Simulation summary

crystal  symmetry  theory  volume [Å³/atom]  experimental value
yttrium silicide (Y₄Si₉)  P6̄  r²SCAN+rVV10  20.1  -
barium magnesium fluoride (Ba₂Mg₃F₁₀)  C2/m  r2SCAN  13.2  -
copper zinc aluminum sulfide (CuZn₂AlS₄)  I4̄2m  HSE06  19.3  -
intermetallic Co₂Pd₂Pt  I4/mmm  r2SCAN  13.6  -
Ag₂AuSc₂GaO₆  P3̄m1  r2SCAN  13.2  -
intermetallic Ru₃Ir  P6₃/mmc  r2SCAN  13.7  -
Hf₃N₄ (hafnium(IV) nitride)  C2/c  r2SCAN  13.1  Hf3N4 (I-43d): volume = 10.75 Å³/atom (diffraction)
NaCuSnTe2  Pnma  r2SCAN  28.2  -
AlZr₂O₄(AsO₄)  I4̄  r2SCAN  10.3  -
Ba₃Ca₂As₂Te₂  R3̄m  r²SCAN+rVV10  37.2  -
AuCu3-type ScIn₃  -  r2SCAN  22.6  volume = 22.18 Å³/atom (diffraction)
Ti₃O₅(OH)₂ (trititanic acid)  Cm  HSE06  11.3  Ti3O5(OH)2 (C2/m): volume = 11.31 Å³/atom (300 K, diffraction)
rubidium platinum selenide (Rb₂PtSe₂)  Immm  r²SCAN+rVV10  28.8  -
Hf₃Ti₃C₂N₃  P1  r2SCAN  11.9  -
Bi₃Sb₂Br₂F₁₃  Cc  r²SCAN+rVV10  16.1  -
copper niobium oxide (Cu₂Nb₃O₁₀)  P2₁/c  r2SCAN  11.2  -
bismuth scandium oxide (BiScO₄)  P2/c  r²SCAN+rVV10  12.5  -
VO(AsO4)  Cc  r2SCAN  12.5  VO(AsO4) (P21/c): volume = 11.92 Å³/atom (298 K, diffraction)
Au4SnS2F4  P4/mnc  r²SCAN+rVV10  23.4  -
intermetallic LuNiAl₄  Cmcm  r2SCAN  16.5  -
BaYAgSeS₂  P2₁/m  r2SCAN  26.0  -
calcium tin oxide (CaSn₂O₅)  Cmcm  HSE06  14.2  -
cesium protactinium sulfide (CsPaS₃)  Pm3̄m  r²SCAN+rVV10  29.2  -
silver scandium indium selenide (Ag₅ScIn₄Se₁₀)  I4̄2d  r²SCAN+rVV10  27.6  -
tantalum nitride (Ta₁₈N₂₉)  Amm2  r2SCAN  13.1  -
intermetallic PdPtIn₂  Cmcm  r2SCAN  18.4  -
zirconium silver antimonide (Zr₅Ag₂Sb)  I4/mcm  r²SCAN+rVV10  21.6  -
Zr₄SnB₂N₂  R3m  r2SCAN  13.7  -
NaZnInSeS₂  R3m  r2SCAN  21.5  -
intermetallic Ca₂Cu₂Zn  Immm  PBEsol  20.1  -
thorium cobalt germanide (ThCoGe₂)  Cmcm  r2SCAN  18.8  -
intermetallic Ir₃Be₂Al  P3̄m1  r2SCAN  11.8  -